{"formula": "CsRbH2", "sg": "P4/mmm", "xc": "PET-OMat-S (machine-learned potential)", "volume [Å^3/atom]": 26}
{"formula": "face-centered cubic copper", "case": "ε_biax = -1.5% in the (110) plane", "xc": "GFN1-xTB (tight binding)", "volume [Å^3/atom]": 14, "experiment": "unstrained Cu (Fm-3m): volume = 11.58 Å³/atom (diffraction)"}
{"formula": "cubic titanium dioxide", "sg": "Fm3̄m, no. 225", "xc": "PBE", "volume [Å^3/atom]": 9, "experiment": "TiO2 (P42/mnm): volume = 10.39 Å³/atom (diffraction)"}
{"formula": "HfZrN", "sg": "Pm, no. 6", "xc": "r2SCAN", "volume [Å^3/atom]": 16}
{"formula": "diamond (carbon)", "xc": "r2SCAN", "volume [Å^3/atom]": 6, "experiment": "volume = 5.67 Å³/atom (293 K, diffraction)"}
{"formula": "ZrPtGe", "sg": "F4̄3m, no. 216", "case": "pressurized to 2 GPa", "xc": "LDA", "volume [Å^3/atom]": 19, "experiment": "ZrPtGe (Pnma) at ambient pressure: volume = 16.91 Å³/atom (295 K, diffraction)"}
{"formula": "In₃GaN₄", "sg": "P3m1, no. 156", "case": "ε_biax = +1% in the (0001) plane", "xc": "PBEsol", "volume [Å^3/atom]": 15}
{"formula": "Mn₂PdZn", "sg": "P4/mmm, no. 123", "case": "ε_biax = +1.2% in the (001) plane", "xc": "PBE", "remark": "not the ground state", "volume [Å^3/atom]": 15}
{"formula": "alpha-beryllium chloride", "sg": "Ibam, no. 72", "xc": "PBE+D3(BJ)", "remark": "doubtful", "volume [Å^3/atom]": 22, "experiment": "volume = 22.58 Å³/atom (diffraction)"}
{"formula": "CdSnSTe", "sg": "P4/mmm", "xc": "PET-OMat-S (machine-learned potential)", "volume [Å^3/atom]": 27}
{"formula": "W₂F₅", "sg": "Imma, no. 74", "xc": "PBEsol", "remark": "doubtful: the cells may be in different spin or electronic states, so their differences needn't come from the stated change", "volume [Å^3/atom]": 18}
{"formula": "SrCaRu₂O₆", "sg": "I4̄2m, no. 121", "case": "under uniaxial strain of +2% in the [100] direction", "xc": "r2SCAN", "volume [Å^3/atom]": 12}
{"formula": "FeWSn₂", "sg": "P2₁, no. 4", "case": "ε_biax = +2.4% in the (010) plane", "xc": "PBEsol", "volume [Å^3/atom]": 18}
{"formula": "Y₂Sc₄AlN₇", "sg": "Imm2, no. 44", "case": "under uniaxial strain of +2% in the [100] direction", "xc": "PET-OMAD-S (machine-learned potential)", "volume [Å^3/atom]": 12}
{"formula": "zirconium disulfide (ZrS₂)", "sg": "P4₂/nmc, no. 137", "xc": "SevenNet-l3i5 (machine-learned potential)", "volume [Å^3/atom]": 21}
{"formula": "CaZrRh₂In₁₀", "sg": "Pmmm, no. 47", "xc": "optB88-vdW", "volume [Å^3/atom]": 23}
{"formula": "HfMo₃Te₈", "sg": "Pm, no. 6", "xc": "rVV10", "volume [Å^3/atom]": 27}
{"formula": "LiMg₂Ag", "sg": "Fm3̄m, no. 225", "xc": "vdW-DF-C09", "volume [Å^3/atom]": 18}
{"formula": "GeSiO₄", "sg": "P6₃mc, no. 186", "case": "pressurized to 20 GPa", "xc": "revPBE+D3(BJ)", "volume [Å^3/atom]": 17}
{"formula": "Ba₂LaNbO₆", "sg": "P4/mmm, no. 123", "case": "pressurized to 7.5 GPa", "xc": "PBEsol", "volume [Å^3/atom]": 15, "experiment": "Ba2LaNbO6 (C2/m) at ambient pressure: volume = 16.10 Å³/atom (diffraction)"}
{"formula": "CdHfNSb", "sg": "P3m1, no. 156", "xc": "PET-OMat-S (machine-learned potential)", "volume [Å^3/atom]": 25}
{"formula": "Ta₂Co", "sg": "I4/mcm, no. 140", "case": "ε_biax = +2% in the (001) plane", "xc": "EAM (force field)", "volume [Å^3/atom]": 16, "experiment": "unstrained Ta2Co (I4/mcm): volume = 15.49 Å³/atom (diffraction)"}
{"formula": "TiNbCu4", "sg": "F-43m", "xc": "PBEsol", "volume [Å^3/atom]": 13}
{"formula": "Y₂Sc₃AlN₆", "sg": "P3m1, no. 156", "case": "ε_biax = +0.5% in the (0001) plane", "xc": "LDA", "volume [Å^3/atom]": 12}
{"formula": "Li₂N₂S₃O₃", "sg": "C2, no. 5", "case": "under uniaxial strain of +1% in the [100] direction", "xc": "PBE+D3", "volume [Å^3/atom]": 14}
{"formula": "Mn₂PtNi₅", "sg": "Cmmm, no. 65", "xc": "PBEsol", "volume [Å^3/atom]": 11}
{"formula": "TaSn₂Se₆", "sg": "P3̄m1, no. 164", "xc": "PBE+D3(BJ)", "volume [Å^3/atom]": 24}
{"formula": "InGaTe₂", "sg": "I222, no. 23", "case": "ε_biax = -1% in the (100) plane", "xc": "PET-OMat-S (machine-learned potential)", "volume [Å^3/atom]": 31}
{"formula": "LaCu2PS2", "sg": "I4/mmm", "xc": "MACE-MPA-0 (machine-learned potential)", "volume [Å^3/atom]": 23}
{"formula": "wurtzite gallium antimonide", "sg": "P6₃mc, no. 186", "xc": "PBE+D4", "volume [Å^3/atom]": 29}
{"formula": "half-Heusler hafnium nickel tin", "case": "under uniaxial strain of -4.5% in the [111] direction", "xc": "LDA", "volume [Å^3/atom]": 18, "experiment": "unstrained HfNiSn (F-43m): volume = 18.77 Å³/atom (diffraction)"}
{"formula": "Lu₄PtAuAg₂", "sg": "R3̄m, no. 166", "xc": "PBEsol", "volume [Å^3/atom]": 21}